Computed values

rhombohedral ordered ZnS0.8Te0.2 [R3m]; GGA-PBEsol; calculated minimum direct energy gap: 0.173 eV
trigonal Cu2SrSe2 [P-3m1]; GGA-PBEsol; calculated minimum direct energy gap: 0.476 eV
tetragonal HfRb2Cl4Br2 [I4/m]; LDA (VWN); calculated minimum direct energy gap: 3.651 eV
Ga2AlSbAs2 [Cm]; evGW0@r²SCAN; calculated minimum direct energy gap: 1.707 eV
tetragonal Al2SbBi [I-42d]; r²SCANh; calculated minimum direct energy gap: 1.396 eV
Mg4SnSe2Te3 [R3m]; HSE; calculated minimum direct energy gap: 1.563 eV; hole effective mass (harmonic mean over directions): 0.449 m₀
B1 barium oxide, pressure: 2 GPa; HSE; calculated minimum direct energy gap: 3.265 eV; vs experimental value: BaO (NaCl type, Fm-3m) at ambient pressure: smallest direct gap = 3.98 eV (single crystal, 2 K, direct gap at X point)
tetragonal Al7NP6 [I-4m2]; DD-r²SCANH; calculated minimum direct energy gap: 2.543 eV
orthorhombic ordered In0.25Al0.75P0.75As0.25 [Pmm2], constrained to the GaAl3P3As lattice; HSE; calculated minimum direct energy gap: 2.144 eV
monoclinic SnThLi2Se4 [P2/m], -1% biaxial strain parallel to (001); HSE; calculated minimum direct energy gap: 1.452 eV
tI16-B2CO, pressure: 2.5 GPa; HSE; calculated minimum direct energy gap: 4.972 eV
monoclinic silica [C2], -0.8% biaxial strain parallel to (010); HSE; calculated minimum direct energy gap: 7.516 eV; vs experimental value: unstrained SiO2 (P42/mnm): optical gap = 8.75 eV (single crystal, 290 K, optical absorption threshold)